Calculated properties

Sr₂MgPbTe₄ (space group P2/m)
functional: r²SCAN
E_form: -1.35 eV per atom

S (space group P3221), +1.2% shear strain between [1-100] and [11-20]
functional: rVV10
remark: without LO-TO splitting
highest optical phonon frequency at Γ: 472 cm⁻¹
expt.: unstrained S (orthorhombic S8, Fddd): highest zone-centre phonon 470 cm⁻¹ (powder, Raman)